First-principles data

When Sr8AsN4 [C2/m] is calculated with r2SCAN+rVV10, the E_form is -0.83 eV atom⁻¹.
When Y6Pt5Cu [Immm, no. 71] is calculated with r²SCAN, the E_form is -1.11 eV atom⁻¹.
We ran r²SCAN on ScPdGa [Pnma, no. 62] and found that its E_form is -0.89 eV atom⁻¹.
When AcCdCr2O8 [I-4m2] is calculated with r2SCAN+U, the E_form is -2.16 eV atom⁻¹.
When BaSI [C2/m] is calculated with r2SCAN+rVV10, the E_form is -1.87 eV atom⁻¹.
When SrMnOS [Cmc21, no. 36] is calculated with r²SCAN, the E_form is -2.18 eV atom⁻¹.
When V3Cl8 [C2/m] is calculated with r2SCAN+U+rVV10, the E_form is -1.52 eV atom⁻¹.
We ran r²SCAN on Cu2MnSnSeS3 [Cm, no. 8] and found that its E_form is -0.57 eV atom⁻¹.
When Cs4PtAs2 [R-3m, no. 166] is calculated with r2SCAN+rVV10, the E_form is -0.54 eV atom⁻¹.
We ran r2SCAN+U on Na2CaPuF8 [I-4m2, no. 119] and found that its E_form is -3.74 eV atom⁻¹.
When Ta3W5 [P4/mmm, no. 123] is calculated with r²SCAN, the E_form is -0.12 eV atom⁻¹.
When SrNi2Al [P63/mmc] is calculated with r²SCAN, the E_form is -0.32 eV atom⁻¹.
When Mg3Ag2Zn4 [C2/m] is calculated with r²SCAN, the E_form is -0.09 eV atom⁻¹.
When TiMo [Cmmm, no. 65] is calculated with r²SCAN, the E_form is -0.06 eV atom⁻¹.
We ran r2SCAN+U on MgCr2O6 [Amm2] and found that its E_form is -2.08 eV atom⁻¹.
When Y2PtIn8 [P4/mmm] is calculated with r²SCAN, the E_form is -0.54 eV atom⁻¹.
When ZrZn22 [Fd-3m, no. 227] is calculated with r²SCAN, the E_form is -0.08 eV atom⁻¹.
When LaPd8P2 [C2/m, no. 12] is calculated with r²SCAN, the E_form is -0.70 eV atom⁻¹.
When LaNi2Ga [Pmma] is calculated with r²SCAN, the E_form is -0.51 eV atom⁻¹.
When La2Co3RuGe4 [P-4m2] is calculated with r²SCAN, the E_form is -0.57 eV atom⁻¹.
We ran r2SCAN+rVV10 on AgInTiTe3 [P21/m] and found that its E_form is -0.47 eV atom⁻¹.
When Ca3PuN4 [P2/c, no. 13] is calculated with r²SCAN, the E_form is -1.26 eV atom⁻¹.
When La6Co2Ru [C2/m] is calculated with r²SCAN, the E_form is -0.05 eV atom⁻¹.
We ran r²SCAN on LaCeCu2Ge2 [P-3m1] and found that its E_form is -0.72 eV atom⁻¹.
When ScTiCu4ZnAl [P4/mmm] is calculated with r²SCAN, the E_form is -0.32 eV atom⁻¹.
We ran r²SCAN on Ba3CaTiWO9 [P63mc] and found that its E_form is -3.16 eV atom⁻¹.
We ran r²SCAN on Ti4CNS2 [P-3m1, no. 164] and found that its E_form is -1.59 eV atom⁻¹.
Experiment gives Mg5Pd2 (P63/mmc) a formation enthalpy of -328 kJ/mol, or -0.485 eV/atom (Mg5Pd2 intermetallic, 298 K, solution calorimetry in liquid Al). We ran r²SCAN on Mg5Pd2 [P63/mmc] and found that its E_form is -0.47 eV atom⁻¹.
When Ag2NiCr2Se6 [C2/m, no. 12] is calculated with r²SCAN, the E_form is -0.47 eV atom⁻¹.
When CuNb4S8 [P63/mmc, no. 194] is calculated with r²SCAN, the E_form is -1.17 eV atom⁻¹.
When LaRuPN [P4/nmm, no. 129] is calculated with r²SCAN, the E_form is -1.35 eV atom⁻¹.
When CsK3Au2H6 [P-3m1, no. 164] is calculated with r²SCAN, the E_form is -0.25 eV atom⁻¹.